Computed values

Within PET-OMat-S (machine-learned potential), Fe4SbAs3S4 [P1] is found to have a formation energy of -0.41 eV per atom. Measurements on CoTiO3 (R-3) find a formation enthalpy of -1207 kJ/mol (298 K). Within r2SCAN, ilmenite cobalt metatitanate is found to have a formation energy of -2.47 eV per atom. YMn6Si4Ge2 [P6/mmm] was studied in r2SCAN (remark: doubtful: it includes the strain energy of another functional's geometry), where its formation energy equals -0.35 eV per atom. Within r2SCAN, TiSiN2O [Cc] (remark: doubtful: it includes the strain energy of another functional's geometry) is found to have a formation energy of -1.89 eV per atom. Within PBEsol, ZrTaC2 [P4/mmm] (remark: doubtful: it includes the strain energy of another functional's geometry) is found to have a formation energy of -0.82 eV per atom. MgCdIn4S8 [F-43m] was studied in r2SCAN, where its formation energy equals -0.93 eV per atom. Zr2SSe3 [Cm] was studied in MACE-MPA-0+D3(BJ) (machine-learned potential), where its formation energy equals -1.43 eV per atom. HfZr3N4 [P-3m1] was studied in PBEsol, where its formation energy equals -1.93 eV per atom. When Ga2S3 (Cc) is measured, the formation enthalpy is -516 kJ/mol (298 K, thermochemical tables). Within PET-OMAD-S (machine-learned potential), monoclinic Ga2S3 [Cc] is found to have a formation energy of -0.69 eV per atom. Within LDA, BiSb3SeSTe4 [Cm] (remark: doubtful: it includes the strain energy of another functional's geometry) is found to have a formation energy of -0.21 eV per atom. Within r2SCAN+rVV10, GePbSi2C3Sn [Pm] (remark: doubtful: it includes the strain energy of another functional's geometry) is found to have a formation energy of 0.57 eV per atom. GaAlAsP [Cm] was studied in revPBE+D3(BJ) (remark: doubtful: it includes the strain energy of another functional's geometry), where its formation energy equals -0.38 eV per atom.